Computed values

HSE06@PBE gives the (010) face of orthorhombic SnSi2Ge3 (Imm2) (H-terminated 6.1 Å slab) a calculated smallest direct gap of 1.684 eV.
HSE06@PBE predicts that the (11-20) surface of Li2TaNbO6 (R-3) (10.4 Å film) (remark: doubtful: the cells may differ in a second way, such as a distortion that only some of them made, so their differences needn't come from the stated change) has a calculated smallest direct gap of 5.143 eV.
PBE+D3(BJ) predicts that a two-dimensional crystal of 2H epsilon-GaSe (3-layer) has a calculated smallest direct gap of 1.273 eV. Experimentally, bulk GaSe (ε, P-6m2) has a smallest direct gap of 2.03 eV (single crystal, optical absorption).
PBEsol predicts that the (001) face of orthorhombic MgNb2O5 (Cmcm) (4.9 Å thick) has a calculated smallest direct gap of 1.278 eV.
PBE+D3(BJ) predicts that a sheet of InSbSTe2 (R3m) (1 layer) has a calculated smallest direct gap of 0.852 eV.
HSE06 predicts that the (100) face of tetragonal GeSc2Te4 (I-4m2) (5.8 Å thick) has a calculated smallest direct gap of 1.761 eV.
PBE+D3(BJ) gives the (10-10) surface of LiCl (P63mc) (10.2 Å film) a calculated smallest direct gap of 5.846 eV. As measured, bulk LiCl (NaCl structure, Fm-3m) has a band gap of 9.5 eV (approximate value).
PBEsol gives the (11-20) face of rhombohedral SnGeSTe (R3m) (4.1 Å thick) a calculated smallest direct gap of 1.296 eV.
PBEsol+D3(BJ) predicts that the (0001) face of trigonal CaMg2Bi2 (P-3m1) (7.6 Å thick) has a calculated smallest direct gap of 0.743 eV.
HSE06@PBE gives the (001) face of rock-salt GaN (Fm-3m) (12.7 Å thick) a calculated smallest direct gap of 2.743 eV. Experiment gives bulk GaN (P63mc) a band gap of 3.4 eV (bulk).
r2SCAN predicts that rhombohedral LaAlO3 has a calculated smallest direct gap of 4.443 eV. In the lab, it shows a band gap of 5.6 eV (single crystal, optical measurement).
PBE0@PBE gives the (100) surface of TeSe5 (C2) (5.3 Å film) a calculated smallest direct gap of 2.182 eV.